First-principles data

PbHfSr2O6 (space group Amm2) was studied in GGA-PBE, where its mean electron effective mass equals 0.25 electron masses.
Within GGA-PBE, In3GaO6 (space group R3) is found to have a mean electron effective mass of 0.15 electron masses.
OsSbS (space group P21/c) was studied in GGA-PBEsol (remark: doubtful), where its mean electron effective mass equals 0.80 electron masses.
Zn2CdMgTe4 (space group Cm) (+0.75% biaxial strain in the (001) plane) was studied in GGA-PBE, where its mean electron effective mass equals 0.09 electron masses.
Within GGA-PBEsol, Al2Ga2SbAs3 (space group Fmm2) is found to have a mean electron effective mass of 0.13 electron masses.
Within GGA-PBE, GaCuI4 (space group I-4) (remark: doubtful) is found to have a mean electron effective mass of 0.74 electron masses.
HfZrO4 (space group I41/a) (+0.5% uniaxial strain along [001]) was studied in r²SCAN, where its mean electron effective mass equals 0.91 electron masses.
Within r²SCAN, B5P3As2 (space group R3m) (+3% biaxial strain in the (0001) plane) is found to have a mean electron effective mass of 0.34 electron masses.
Within optB88-vdW, Al2YLaO6 (space group P-3m1) is found to have a mean electron effective mass of 0.41 electron masses.
Within GGA-PBEsol, BaCl2 (barium dichloride) (space group Pnma) (-2.25% biaxial strain in the (100) plane) is found to have a mean electron effective mass of 0.67 electron masses.
ZrGeSi2O8 (space group C2/m) (at 8 GPa) was studied in MS2, where its mean electron effective mass equals 1.01 electron masses.
Zn4CdS5 (space group R3m) (+4.5% shear strain between [0001] and [1-100]) was studied in GGA-PBEsol, where its mean electron effective mass equals 0.16 electron masses.
InGa3Se2S2 (space group P3m1) was studied in PBE+D3(BJ), where its mean electron effective mass equals 0.13 electron masses.
Si5GeN8 (space group Pm) (+1.5% biaxial strain in the (001) plane, other dimensions held) was studied in GFN1-xTB (tight binding), where its mean electron effective mass equals 0.94 electron masses.
Within GFN1-xTB (tight binding), Ti3HfO8 (space group Cm) (-2.4% biaxial strain in the (001) plane) (remark: doubtful) is found to have a mean electron effective mass of 2.49 electron masses.
defect chalcopyrite cadmium selenogallate (space group I-4) was studied in r²SCAN, where its mean electron effective mass equals 0.17 electron masses. As measured, it has an electron mass of 0.14 m_e (single crystal, 13 K, analysis of measured exciton spectra).
Within GLLB-SC, Ge3SiO8 (space group C2/m) is found to have a mean electron effective mass of 0.34 electron masses.
Within GGA-PBEsol, quartz (silicon(IV) oxide) (space group P3121) (+2.4% biaxial strain in the (0001) plane, other dimensions held) is found to have a mean electron effective mass of 0.51 electron masses. In the lab, SiO2 (amorphous) shows an electron mass of 0.5 m_e (film, tunnelling effective mass, thermally grown thin oxide, Fowler-Nordheim tunnelling).
Within GLLB-SC, zincblende SiGe is found to have a mean electron effective mass of 0.27 electron masses.
SnGe2Si3N8 (space group Pm) (at 10 GPa) was studied in SCAN, where its mean electron effective mass equals 0.41 electron masses.
Al4PAs3 (space group Cm) was studied in r²SCAN (remark: doubtful), where its mean electron effective mass equals 0.37 electron masses.
wurtzite AlSb (space group P63mc) (+0.5% biaxial strain in the (11-20) plane) was studied in AM05, where its mean electron effective mass equals 0.15 electron masses. When unstrained AlSb (zincblende, F-43m) is measured, the electron mass is 0.39 m_e (X minimum).
Within GGA-PBE, cubic barium zirconium oxide (space group Pm-3m) is found to have a mean electron effective mass of 0.50 electron masses.
Al3P2As (space group Imm2) was studied in GGA-PBE (remark: doubtful), where its mean electron effective mass equals 0.32 electron masses.
BaCaTi2O6 (space group Imm2) was studied in GGA-PBEsol, where its mean electron effective mass equals 0.89 electron masses.
Within WC, half-Heusler BiFeNb (space group F-43m) is found to have a mean electron effective mass of 0.34 electron masses.
HgBe3S2Se2 (space group R3m) was studied in GGA-PBE, where its mean electron effective mass equals 0.22 electron masses.
Within TPSS, Al2GaLuO6 (space group R3) is found to have a mean electron effective mass of 0.35 electron masses.
Within r²SCAN, ZnGeN2 (zinc germanium dinitride) (space group R-3m) is found to have a mean electron effective mass of 0.36 electron masses.
TaLaSe4 (space group Cmc21) was studied in r²SCAN, where its mean electron effective mass equals 0.46 electron masses.
Within GGA-PBEsol, Al2Ga2GeO8 (space group C2/m) (+1% uniaxial strain along [010], other dimensions held) is found to have a mean electron effective mass of 0.33 electron masses.
defect chalcopyrite cadmium aluminum sulfide (space group I-4) (+2.4% biaxial strain in the (110) plane) was studied in PBEsol+D3, where its mean electron effective mass equals 0.26 electron masses.